[hybrid DFT (HSE06)] KCuH2 (#12), (1 1 0)-oriented surface, 16.6-Å-thick slab (remark: doubtful: it includes the strain energy of another functional's geometry): surface energy σ = 0.35 J/m²
[DFT (r2SCAN)] BaCaCuAl (R3m): electronic density of states near the Fermi level (within about 0.4 eV) = 0.866 states/eV per atom
[BLYP] VMo4GeSi2 (I4/mcm), (101) surface, 8.6 Å film: electron work function = 3.72 eV
[DFT (LDA)] Rb2NiCl5 (#107), (1 0 0)-oriented surface, 7.0-Å-thick slab: electron affinity = 5.75 eV
[r²SCAN+SOC] Mg4La2RhAg (Amm2): electronic density of states near the Fermi level (within about 0.4 eV) = 0.568 states/eV per atom
[hybrid DFT (HSE06)] MnBiVO5 (#1): calculated largest eigenvalue gap in the neighborhood of the Fermi level = 3.428 eV, calculated gap between the highest occupied and lowest unoccupied levels = 3.428 eV, largest on-site spin moment = 4.381 μ_B [measured: MnBiVO5 (P-1): band gap 1.8 eV (powder, diffuse reflectance)]
[DFT (LDA)] CuC2N3 (#63), Ru_{Cu} defect, 1 in every 6 substituted (remark: doubtful: the moment doesn't fit the electron count, so bands are partly filled on this k-mesh): total magnetic moment per cell = 2.876 μ_B, largest on-site spin moment = 2.035 μ_B
[DFT (LDA)] Zr4CuSe4S4 (#216): calculated VBM–CBM gap = 0.00 eV
[hybrid DFT (HSE06)] LaPt2B2C (I4/mmm), Ge substituting for C, 1 in 5: electronic density of states near the Fermi level (within about 0.4 eV) = 0.294 states/eV per atom
[hybrid DFT (HSE06)] Ba2Lu2O5 (#46), V_{O}^0 defect (site 3 of 3), 36-site supercell: calculated largest eigenvalue gap in the neighborhood of the Fermi level = 2.481 eV, calculated gap between the highest occupied and lowest unoccupied levels = 1.390 eV
[SevenNet-0 (machine-learned potential)] Ni2In3 (#164), Ti_{Ni} defect, 1 in every 12 substituted: substitution energy E_sub = 0.28 eV
[hybrid DFT (HSE06)] Sc3Cu6Ga5 (#12), V_{Ga}^0 defect (5-fold site), pure-element reservoirs, 28-atom supercell (remark: doubtful: it includes the strain energy of another functional's geometry): formation energy = 1.78 eV
[SG4] Hf3PtAl3Ge2 (P-62m), (10-10) surface, 5.9 Å film: electron work function = 3.50 eV
[r²SCAN+D3(BJ)-ATM] Mg2InN (#166), (11-20)-oriented surface, 9.6-Å-thick slab: electronic density of states near the Fermi level (within about 0.2 eV) = 0.257 states/eV per atom
[MACE-MPA-0 (machine-learned potential)] Co14AgRh (#8): polycrystalline shear wave velocity = 2.969 km/s, elastic-constant Debye temperature TD = 436.4 K
[r²SCAN+SOC] Sr2Pd2In3 (#12): electronic density of states near the Fermi level (within about 0.4 eV) = 0.485 states/eV per atom
[DFT-PBEsol] NiAs-type AlP, Ge_{Al} defect, 1 in every 36 substituted (remark: doubtful): electronic density of states near the Fermi level (within about 0.4 eV) = 0.192 states/eV per atom
[DFT-PBEsol] RbHg (#2): V/N = 40.6 Å³ per atom
[DFT (r2SCAN)] MgNiO3 (#62), (1 0 0)-oriented surface, 7.7-Å-thick slab: IP = 6.42 eV
[DFT (r2SCAN)] SrPd4Bi2 (#140): electronic density of states near the Fermi level (within about 0.4 eV) = 0.495 states/eV per atom
[r²SCAN+rVV10] ZrNiZn3 (P-1), Al substituting for Zn (6-fold site), 1 in 18: electronic density of states near the Fermi level (within about 0.4 eV) = 0.506 states/eV per atom
[BEEF-vdW] Na3GaI4 (#139), (1 0 0)-oriented surface, 16.0-Å-thick slab: electron affinity = 2.74 eV
[PET-OMat-S (machine-learned potential)] Al3B2As5 (#119), Ge_{B} defect, 1 in every 10 substituted: substitution energy E_sub = -0.51 eV
[hybrid DFT (HSE06)] AlB2-type ZrB2 (#191), Ru_{Zr} defect, 1 in every 8 substituted: substitution energy E_sub = 4.31 eV